{"compound": "3C-silicon carbide", "system": "+2% uniaxial strain along [110], other dimensions held", "expt.": "unstrained SiC (zincblende, F-43m): electron mass 0.31 m_e", "method": "WC", "remark": "doubtful: the result may have an error that comes from the set-up or the analysis", "electron band mass [mₑ]": 0.30}
{"compound": "zinc-blende gallium arsenide", "expt.": "electron mass 0.067 m_e (zinc blende, literature value)", "method": "mBJ+SOC", "electron band mass [mₑ]": 0.08}
{"compound": "w-boron nitride", "system": "+0.8% biaxial strain in the (11-20) plane", "method": "PBE+D2", "electron band mass [mₑ]": 0.42}
{"compound": "β-cristobalite silica", "space_group": "I-42d", "system": "at 8 GPa", "expt.": "SiO2 (amorphous): electron mass 0.5 m_e (film, tunnelling effective mass, thermally grown thin oxide, Fowler-Nordheim tunnelling)", "method": "PBEsol", "electron band mass [mₑ]": 0.48}
{"compound": "tetragonal LiAlTe2 (lithium aluminum telluride)", "space_group": "I-42d", "method": "PBEsol", "electron band mass [mₑ]": 0.38}
{"compound": "rhombohedral K4ZnAs2", "space_group": "R-3m", "system": "at 1 GPa", "method": "r2SCAN", "electron band mass [mₑ]": 0.27}
{"compound": "B2NP", "space_group": "P-4m2", "method": "LDA", "electron band mass [mₑ]": 0.24}
{"compound": "cubic K2Te (potassium telluride)", "space_group": "Fm-3m", "method": "SCAN", "electron band mass [mₑ]": 0.31}
{"compound": "trigonal GeSi3", "space_group": "P3m1", "system": "-0.8% biaxial strain in the (0001) plane", "method": "r2SCAN", "remark": "doubtful", "electron band mass [mₑ]": 0.27}
{"compound": "RbKF2", "space_group": "P4/mmm", "method": "PBEsol", "electron band mass [mₑ]": 0.50}
{"compound": "zinc-blende AlP", "space_group": "F-43m", "system": "+1.6% uniaxial strain along [001]", "method": "r²SCAN+D4", "electron band mass [mₑ]": 0.32}
{"compound": "tetragonal Ca2SeS", "space_group": "P4/mmm", "method": "PBE", "electron band mass [mₑ]": 0.39}
{"compound": "wurtzite ZnTe", "space_group": "P63mc", "expt.": "ZnTe (F-43m): electron mass 0.12 m_e (average weighted mass)", "method": "r2SCAN", "electron band mass [mₑ]": 0.12}
{"compound": "rock-salt strontium sulfide", "system": "+2.4% uniaxial strain along [111]", "method": "PBEsol", "electron band mass [mₑ]": 0.40}
{"compound": "MgAl2Se4 spinel", "method": "r2SCAN", "electron band mass [mₑ]": 0.36}
{"compound": "tetragonal In2AlSb3", "space_group": "I-4m2", "system": "on the lattice of Ga2AlSb3", "method": "PBEsol", "electron band mass [mₑ]": 0.29}
{"compound": "ScAlN2", "space_group": "P3m1", "system": "-4.5% biaxial strain in the (0001) plane", "method": "LDA", "remark": "doubtful", "electron band mass [mₑ]": 0.85}
{"compound": "tetragonal ScInN2", "space_group": "P4/nmm", "system": "2 + 2 superlattice", "method": "PBEsol", "electron band mass [mₑ]": 0.30}
{"compound": "Ruddlesden-Popper Sr2TiO4", "space_group": "I4/mmm", "system": "-1% biaxial strain in the (001) plane", "method": "r2SCAN", "remark": "doubtful", "electron band mass [mₑ]": 0.63}
{"compound": "zinc-blende BP", "space_group": "F-43m", "expt.": "electron mass 0.67 m_e (zincblende, 300 K)", "method": "GLLB-SC", "electron band mass [mₑ]": 0.31}
{"compound": "trigonal BeCdSSe", "space_group": "P3m1", "method": "optB86b-vdW", "electron band mass [mₑ]": 0.15}
{"compound": "zinc-blende boron arsenide", "system": "-1.5% biaxial strain in the (001) plane", "method": "PBEsol", "electron band mass [mₑ]": 0.29}
{"compound": "wurtzite AlN", "space_group": "P63mc", "method": "PBEsol", "electron band mass [mₑ]": 0.30}
{"compound": "tetragonal PbTiO3", "space_group": "P4mm", "system": "+2% biaxial strain in the (001) plane, other dimensions held", "method": "vdW-DF2", "remark": "doubtful", "electron band mass [mₑ]": 0.90}
{"compound": "3C-gallium phosphide", "expt.": "electron mass 0.25 m_e (n-type, cyclotron mass, B along [100], pulsed-field cyclotron resonance)", "method": "vdW-DF2", "remark": "doubtful", "electron band mass [mₑ]": 0.22}
{"compound": "cubic Ca3MgS4", "space_group": "Pm-3m", "method": "PBE", "electron band mass [mₑ]": 0.25}
{"compound": "rock-salt barium telluride", "space_group": "Fm-3m", "method": "WC", "electron band mass [mₑ]": 0.33}
{"compound": "rhombohedral CuInS2 (copper indium sulfide)", "space_group": "R-3m", "expt.": "CuInS2 (I-42d): electron mass 0.16 m_e", "method": "PBE", "electron band mass [mₑ]": 0.20}
{"compound": "Al2PSb", "space_group": "P-4m2", "method": "PBE+D3", "electron band mass [mₑ]": 0.20}
{"compound": "trigonal In2AlN3", "space_group": "P3m1", "method": "LDA", "electron band mass [mₑ]": 0.08}
{"compound": "trigonal AlB2N2P", "space_group": "P3m1", "method": "r2SCAN", "electron band mass [mₑ]": 0.40}
{"compound": "tetragonal Ca2TeS", "space_group": "P4/mmm", "method": "SCAN", "electron band mass [mₑ]": 0.35}